[AM05] sphalerite-type copper(I) fluoride: density of states N(E) averaged over approximately EF ± 0.2 eV = 1.339 states/eV per atom, Fermi velocity averaged over the Fermi surface = 0.906 10⁵ m/s
[LDA] MnFeCo₃Pd₃ (space group Pmmm, no. 47): density of states N(E) averaged over approximately EF ± 0.2 eV = 1.272 states/eV per atom, near-EF spin polarization = -2.87 %, maximum spin magnetic moment on a single atom = 2.849 μB
[WC] HfTa₂ZrSi₄ (space group Pmm2, no. 25), (001)-plane biaxial strain: +2%: density of states N(E) averaged over approximately EF ± 0.2 eV = 0.442 states/eV per atom
[r²SCAN] NiIn₂O₄ (space group I4/mmm, no. 139), constrained to the NiY₂O₄ lattice: density of states N(E) averaged over approximately EF ± 0.2 eV = 0.109 states/eV per atom, near-EF spin polarization = 16.13 %, maximum spin magnetic moment on a single atom = 1.459 μB
[GGA-PBE] WTiO₄ (space group Cmmm, no. 65), under +2.4% shear between [100] and [001]: density of states N(E) averaged over approximately EF ± 0.2 eV = 0.624 states/eV per atom, strain energy = 2.450 meV/atom, shear stress τ = 2.945 GPa
[LDA (VWN)] rock salt thorium monocarbide: density of states N(E) averaged over approximately EF ± 0.2 eV = 0.503 states/eV per atom, Fermi velocity averaged over the Fermi surface = 4.070 10⁵ m/s
[LDA] Ru₂NiAg (space group R-3m, no. 166), constrained to the Ru₂NiCu lattice: density of states N(E) averaged over approximately EF ± 0.2 eV = 1.173 states/eV per atom, Fermi velocity averaged over the Fermi surface = 3.397 10⁵ m/s
[r2SCAN+rVV10] NbWS₄ (space group Cm, no. 8), (100)-plane biaxial strain: -2.4%: density of states N(E) averaged over approximately EF ± 0.2 eV = 0.442 states/eV per atom
[LDA] InPbSe (space group R-3m, no. 166), constrained to the InPbTe lattice: density of states N(E) averaged over approximately EF ± 0.2 eV = 0.140 states/eV per atom
[SCAN] rock salt silver fluoride (space group Fm-3m, no. 225) (remark: doubtful): density of states N(E) averaged over approximately EF ± 0.2 eV = 0.107 states/eV per atom
[GGA-PBEsol] tantalum nitride (TaN) (space group P6₃/mmc, no. 194): density of states N(E) averaged over approximately EF ± 0.2 eV = 0.169 states/eV per atom, Fermi velocity averaged over the Fermi surface = 4.058 10⁵ m/s
[r²SCAN] B2 CuZr: density of states N(E) averaged over approximately EF ± 0.2 eV = 1.344 states/eV per atom, Fermi velocity averaged over the Fermi surface = 3.044 10⁵ m/s
[GGA-PBE] Cd₂InSbO₂ (space group I4/mmm, no. 139), 7.5 GPa: density of states N(E) averaged over approximately EF ± 0.2 eV = 0.105 states/eV per atom
[GGA-PBEsol] TaWMo₂ (space group P2/m, no. 10), (001)-plane biaxial strain: +2%: density of states N(E) averaged over approximately EF ± 0.2 eV = 0.434 states/eV per atom, Fermi velocity averaged over the Fermi surface = 7.001 10⁵ m/s
[PW91] Ni₂MnIn (space group Fm-3m, no. 225), (001)-plane biaxial strain: -1.6%: density of states N(E) averaged over approximately EF ± 0.2 eV = 0.693 states/eV per atom, Fermi velocity averaged over the Fermi surface = 4.535 10⁵ m/s, near-EF spin polarization = -36.97 %, maximum spin magnetic moment on a single atom = 3.585 μB; vs experiment: unstrained Ni2MnIn (Fm-3m): ordered moment 3.7 μB (for Mn, 15 K, XMCD)
[GGA-PBEsol] Th₃Si₂ (space group P4/mbm, no. 127), under biaxial strain of +2% in the (100) plane, other dimensions fixed: density of states N(E) averaged over approximately EF ± 0.2 eV = 0.869 states/eV per atom, strain energy = 13.79 meV/atom, average in-plane stress (σxx + σyy)/2 (tensile > 0) = 4.186 GPa